Calculations on CSiV2 (R-3m, no. 166) with DFT-PBEsol yield an electronic DOS in a window of about ±0.4 eV centered on the Fermi energy of 0.909 states/eV per atom.
With r²SCAN+rVV10, we obtain for substitutional cobalt on the copper site (Co_Cu) in ClCuFH (R3m, no. 160) (ε_biaxial = -1%, strain plane (0001) in the ordered-cell basis, doping level 1/8) a net μ_spin per cell of 2 Bohr magnetons and a max. atomic spin moment ms of 1.842 Bohr magnetons.
Calculations on AsBaFe2P (I4mm, no. 107) with PET-OMat-S (machine-learned potential) yield an elastic stiffness c44 of 39.83 GPa, a νH of 0.264, a longitudinal wave velocity of the polycrystalline aggregate of 4.741 km s⁻¹, a polycrystalline transverse sound velocity of 2.684 km s⁻¹ and a Debye temperature from elastic constants of 331.9 K.
With DFT-PBEsol, we obtain for hcp Ru (P63/mmc) a volume of 13 Å^3/atom. In experiments on Ru (P63/mmc), the volume is 13.57 Å³/atom (diffraction).